Calculations on rhombohedral Au2 Bi3 Mg1 Sn3 (R3m, No. 160) with r2SCAN yield a volume of 29.1 Å³/atom.
Calculations on NaRuIrO6 (P312) with HSE06 yield a volume of 13.1 Å³/atom.
With r2SCAN+rVV10, we obtain for trigonal Al1 Ca1 H1 Si1 (P3m1, No. 156) a volume of 17.2 Å³/atom.
Calculations on trigonal Pd2 Ru1 (P$\bar{3}$m1, No. 164) with PBE yield a volume of 14.8 Å³/atom.
Calculations on PbPt2O6 (Pmn21) with r2SCAN yield a volume of 12.9 Å³/atom.
With r2SCAN+U, we obtain for monoclinic Li3 Nb1 Ni4 O8 (C2/m, No. 12) a volume of 9.3 Å³/atom.
With r2SCAN+U, we obtain for hexagonal VO (vanadium monoxide) (P6$_3$/mmc, No. 194) a volume of 10.0 Å³/atom. Measurements on VO (Fm-3m) find a volume of 8.57 Å³/atom (diffraction).
With r2SCAN, we obtain for monoclinic As2 Cu1 Y1 (P2$_1$/m, No. 11) a volume of 18.8 Å³/atom. Measurements on As2 Cu1 Y1 (P4/nmm) find a volume of 18.67 Å³/atom (293 K, diffraction).
With PBE, we obtain for Ag3F14 (I4/m) a volume of 17.6 Å³/atom.
With r2SCAN, we obtain for monoclinic Fe2 N2 O7 Sr8 (C2/m, No. 12) a volume of 16.1 Å³/atom.
With r2SCAN+U, we obtain for Li2Fe4O7 (C2) a volume of 12.3 Å³/atom.
Calculations on monoclinic Ca2 F7 Y1 (C2/c, No. 15) with r2SCAN yield a volume of 12.7 Å³/atom.
With r2SCAN, we obtain for hexagonal Ag1 Na1 Te1 (P$\bar{6}$m2, No. 187) a volume of 28.4 Å³/atom.
Calculations on monoclinic Ca1 Fe3 O6 (C2/m, No. 12) with r2SCAN yield a volume of 12.1 Å³/atom.
Calculations on orthorhombic K5 Mo3 O31 Re8 (Amm2, No. 38) with r2SCAN yield a volume of 12.3 Å³/atom.
Calculations on hexagonal Co1 P2 Pa2 (P6$_3$/mmc, No. 194) with r2SCAN yield a volume of 18.6 Å³/atom.
With PBE, we obtain for tetragonal TiBe$_{12}$ (titanium beryllide) (I4/mmm, No. 139) a volume of 8.6 Å³/atom.
With r2SCAN+rVV10, we obtain for NaRaAs (P-62m) a volume of 31.9 Å³/atom.
With r2SCAN+U, we obtain for Pb6Fe2O9 (I4/mmm) a volume of 19.1 Å³/atom.
Calculations on tetragonal Ba1 P2 Rh2 (I4/mmm, No. 139) with r2SCAN+rVV10 yield a volume of 19.6 Å³/atom.
With r2SCAN, we obtain for tetragonal B1 Fe4 Ir4 (P4/mmm, No. 123) a volume of 12.7 Å³/atom.
With r2SCAN, we obtain for cubic Ca1 Mg2 (Fd$\bar{3}$m, No. 227) a volume of 28.3 Å³/atom. In the lab, Ca1 Mg2 (P63/mmc) shows a volume of 28.74 Å³/atom (293 K, diffraction).
With HSE06, we obtain for rhombohedral double perovskite Ba$_2$BiSbO$_6$ a volume of 15.6 Å³/atom. Experimentally, it has a volume of 15.66 Å³/atom (diffraction).
Calculations on hexagonal NbO$_2$ (niobium dioxide) (P6$_3$/mmc, No. 194) (nonmagnetic calculation) with r2SCAN yield a volume of 12.6 Å³/atom. In experiments on NbO2 (I41/a), the volume is 11.69 Å³/atom (diffraction).